Simulation summary

compound & space group & case & theory & remark & ω_max(Γ) [cm-1] & measured \\
\hline
CaScSb & #129 & - & PET-OMAD-S (machine-learned potential) & without LO-TO splitting & 244 & - \\
Sb3GaN2As2 & #35 & - & r2SCAN & without LO-TO splitting & 550 & - \\
HfTi2S2Se4 & #156 & on the lattice of HfSn2S2Se4 & r2SCAN+rVV10 & without LO-TO splitting & 303 & - \\
zinc-blende CdS & F-43m & - & WC & without LO-TO splitting & 254 & CdS (F-43m): highest zone-centre phonon 246 cm⁻¹ (film, 4.1 nm, 100 K, in situ resonant Raman) \\
B2NP & #115 & -1.5% biaxial strain in the (110) plane & r2SCAN & without LO-TO splitting & 1009 & - \\
MgZrIrAl & #216 & - & LDA & without LO-TO splitting & 339 & - \\
Sc2Se3 & P21/m & - & r2SCAN & without LO-TO splitting & 311 & - \\
Ca3ZnO4 & #139 & - & vdW-DF & without LO-TO splitting & 418 & - \\
Au2SnSTe2 & #156 & - & HSE06 & without LO-TO splitting & 173 & - \\
hexagonal diamond Si & #194 & +2% biaxial strain in the (11-20) plane, other dimensions held & PET-OMAD-S (machine-learned potential) & without LO-TO splitting & 483 & unstrained Si (4-layer polytype, P63/mmc): highest zone-centre phonon 516 cm⁻¹ (powder, Raman at room temperature) \\
C6H4ClNO2 & P1 & at 1 GPa & rVV10 & without LO-TO splitting & 3144 & - \\
Ta3MnRh4 & I4/mmm & - & r2SCAN & without LO-TO splitting & 232 & - \\
ordered AuTlI1.5Br2.5 & #1 & +3% biaxial strain in the (001) plane, other dimensions held & r2SCAN+rVV10 & without LO-TO splitting & 237 & - \\
monoclinic Ag2CO3 & - & - & r2SCAN & without LO-TO splitting & 1515 & - \\
BiTeF & #186 & +1% biaxial strain in the (0001) plane & AM05 & without LO-TO splitting & 209 & - \\
KScO2 & #194 & on the lattice of KLuO2 & PBEsol & without LO-TO splitting & 534 & - \\